First-principles data

Compound	Symmetry	Case	Method	Remark	Result	measured
potassium sodium zinc oxide KNaZn3O4	Cm	neutral Zn vacancy defect (site 3 of 3), 27 atoms/cell	DD-r2SCANH	doubtful	calculated widest gap in the density of states around E_F 1.568 eV	-
monoclinic indium vanadate	C2/m	Ta on the vanadium site (site 1 of 2), substitution level 1/4	DD-RSH-CAM	-	calculated widest gap in the density of states around E_F 6.615 eV; calculated E_LUMO − E_HOMO 6.615 eV	-
barium ruthenium indium oxide Ba2RuInO6	Fm-3m	Cd on the In site, substitution level 1/4	PBE0	not the ground state	calculated widest gap in the density of states around E_F 1.946 eV; calculated E_LUMO − E_HOMO 0.000 eV; net spin magnetization integrated over the cell 11 Bohr magnetons; maximum atom-resolved spin moment 2.131 Bohr magnetons	-
In4AlAs4Sb	I-4m2	neutral Al-on-As antisite (next to 4 In), 30-atom cell	HSE06	-	calculated widest gap in the density of states around E_F 0.378 eV; calculated E_LUMO − E_HOMO 0.000 eV	-
Zn2SiF8	C2/m	Cl substituting for F (2-fold site), 1 in 24	r2SCAN	-	calculated widest gap in the density of states around E_F 5.011 eV; calculated E_LUMO − E_HOMO 5.011 eV	-
Ca2Sn3O8	C2/m	Ta substituting for Sn (site 1 of 2), 1 in 6	optB88-vdW	-	calculated widest gap in the density of states around E_F 2.425 eV; calculated E_LUMO − E_HOMO 0.000 eV	-
B6PAs3Sb2	P3m1	-	HSE06	-	calculated widest gap in the density of states around E_F 1.016 eV; calculated E_LUMO − E_HOMO 1.016 eV	-
Bi4GeTe7	P-3m1	Mg on the Bi site (site 1 of 2), substitution level 1/12	r2SCAN+rVV10	-	calculated widest gap in the density of states around E_F 0.862 eV; calculated E_LUMO − E_HOMO 0.000 eV	undoped Bi4GeTe7 (P-3m1): band gap 0.21 eV (electrical resistivity)
ilmenite-type magnesium metagermanate	R-3	Au on the Ge site, substitution level 1/14	DD-RSH-CAM	doubtful	calculated widest gap in the density of states around E_F 4.453 eV	undoped MgGeO3 (Pbca): optical gap 5.68 eV (polycrystal, 295 K, diffuse reflectance)
SrYCuSe3	Cmcm	Zn substituting for Cu, 1 in 6	r2SCAN+rVV10	-	calculated widest gap in the density of states around E_F 1.389 eV; calculated E_LUMO − E_HOMO 0.000 eV	-
cesium titanium antimonide Cs2TiSb2	Ibam	neutral Sb vacancy defect, 30 atoms/cell	HSE06	-	calculated widest gap in the density of states around E_F 0.906 eV; calculated E_LUMO − E_HOMO 0.906 eV; net spin magnetization integrated over the cell 3 Bohr magnetons; maximum atom-resolved spin moment 1.212 Bohr magnetons	-
barium nickelate	P63mc	Na on the Ni site, substitution level 1/6	HLE16	-	calculated widest gap in the density of states around E_F 1.052 eV; calculated E_LUMO − E_HOMO 0.000 eV	-
AlGa3N3P	Pm	neutral Ga vacancy defect (site 3 of 3), 32 atoms/cell	r2SCAN	-	calculated widest gap in the density of states around E_F 1.193 eV; calculated E_LUMO − E_HOMO 0.000 eV	-
CdSeTe7Zn7	P1	neutral interstitial Se, 32 atoms/cell	GW (G0W0@PBE)	-	calculated widest gap in the density of states around E_F 1.318 eV; calculated E_LUMO − E_HOMO 1.318 eV	-
CoCu2O5Si	C2/m	-	HSE06	-	calculated widest gap in the density of states around E_F 3.021 eV; calculated E_LUMO − E_HOMO 3.021 eV; maximum atom-resolved spin moment 2.693 Bohr magnetons	-
cesium manganese iodide Cs3MnI5	I4/mcm	neutral I vacancy defect (next to 6 Cs), 36 atoms/cell	r2SCAN+rVV10	-	calculated widest gap in the density of states around E_F 3.212 eV; calculated E_LUMO − E_HOMO 0.000 eV	-
francium lutetium sulfide FrLuS2	P63/mmc	Ca on the Lu site, substitution level 1/8	PBEsol	-	calculated widest gap in the density of states around E_F 1.848 eV; calculated E_LUMO − E_HOMO 0.000 eV	-
Cl4ORe	I4	P on the O site, substitution level 1/5	HSE06	-	calculated widest gap in the density of states around E_F 1.809 eV; calculated E_LUMO − E_HOMO 1.809 eV; net spin magnetization integrated over the cell 4 Bohr magnetons; maximum atom-resolved spin moment 0.403 Bohr magnetons	-
Cd2S5Te3Zn6	P3m1	-	HSE06	-	calculated widest gap in the density of states around E_F 0.599 eV; calculated E_LUMO − E_HOMO 0.599 eV	-
Cd3Mg3S5Te	Cm	neutral S vacancy defect (site 5 of 5), 36 atoms/cell	HSE06	-	calculated widest gap in the density of states around E_F 2.454 eV; calculated E_LUMO − E_HOMO 2.454 eV	-
Ge2N2O	Cm	-	BLYP	-	calculated widest gap in the density of states around E_F 2.892 eV; calculated E_LUMO − E_HOMO 2.892 eV	-
WMo2Se2Te4	P3m1	P substituting for Te (site 2 of 4), 1 in 28	HISS	doubtful	calculated widest gap in the density of states around E_F 0.576 eV	-
Cd2SeTe	Cm	-	r2SCAN	-	calculated widest gap in the density of states around E_F 0.761 eV; calculated E_LUMO − E_HOMO 0.761 eV	-
Ga6In2SSe7	-	isolated sheet	HSE06	-	calculated widest gap in the density of states around E_F 2.572 eV; calculated E_LUMO − E_HOMO 2.572 eV	-